We ran r2SCAN on BaBeSi [P-6m2] and found that its ΔE_f is -0.23 eV atom⁻¹.
When GaNH2F2 [C2/m] is calculated with r2SCAN, the minimum vertical gap E_g,dir of the model's initial r²SCAN bands is 5.54 eV.
We ran r2SCAN with spin-orbit coupling on Bi2Pb2BaSb2 [R-3m] and found that its E_inv (r2SCAN, negative for inverted bands) is -1.01 eV.
When La4BC5 [P4/mmm] is calculated with r2SCAN, the magnetic moment is 0.00 μB per atom.
We ran r2SCAN+rVV10 on NaRbSiO3 [P2_1] and found that its volume is 14.4 Å³/atom.
We ran r2SCAN on Y3AsS2 [R-3m] and found that its volume is 22.9 Å³/atom.
We ran HSE06 on KSeO2Cl [P2_1/m] and found that its calculated E_g is 2.85 eV.
We ran r2SCAN on FeKSe2 [I-42d] and found that its maximum atomic magnetic moment μ_max is 3.46 μB and its magnetisation μ_0M is 0.00 T. As measured, FeKSe2 (C2/c) has an ordered moment of 3 μB (for Fe, moment perpendicular to chain).
When SrLa3Cd2 [P4/mmm] is calculated with PBEsol, the volume is 31.5 Å³/atom.
When Nb4NaO6 [P4/mmm] is calculated with r2SCAN, the ΔE_f is -2.43 eV atom⁻¹.
We ran r2SCAN+rVV10 on LiAuF4 [Ibam] and found that its volume is 12.3 Å³/atom. In experiments on LiAuF4 (C2/c), the volume is 12.22 Å³/atom (diffraction).
When GaLaBaO4 [I4mm] is calculated with r2SCAN, the ΔE_f is -2.91 eV atom⁻¹.
We ran r2SCAN+rVV10 on NbMn3O6 [P1] and found that its volume is 11.0 Å³/atom.
When Nb2SrO6 [P-3] is calculated with HSE06, the calculated E_g is 5.48 eV. Experiment gives Nb2SrO6 (P21/c) a band gap of 4.18 eV (powder, UV-vis diffuse reflectance absorption edge).
We ran r2SCAN+rVV10 with independent particles and G0W0's gap on BaLiP [P4/nmm] (gap: G0W0, wavelength: 589, thickness: 100) and found that its polarization anisotropy of the absorption onset is 0.44 eV, its absorption coefficient at 589 nm is 5.72 per μm, its maximum theoretical power conversion efficiency (PCE) of a solar absorber layer 100 nm thick is 20.9 % and its ion-clamped dielectric constant within the independent-particle approximation (IPA) is 8.22.
We ran the Bethe-Salpeter equation (on r2SCAN's bands) on BaNa2H3I [I4mm] and found that its BSE binding energy of the lowest singlet exciton is 0.778 eV, its energy offset ΔE of the lowest optically bright exciton from the lowest singlet state is 0.000 meV, its total oscillator strength density of the lowest-lying bright exciton is 2.21 per nm³, its f_osc (first bright exciton, optimal polarization) is 3.3 per nm³ and its exciton singlet–triplet splitting is 239.6 meV.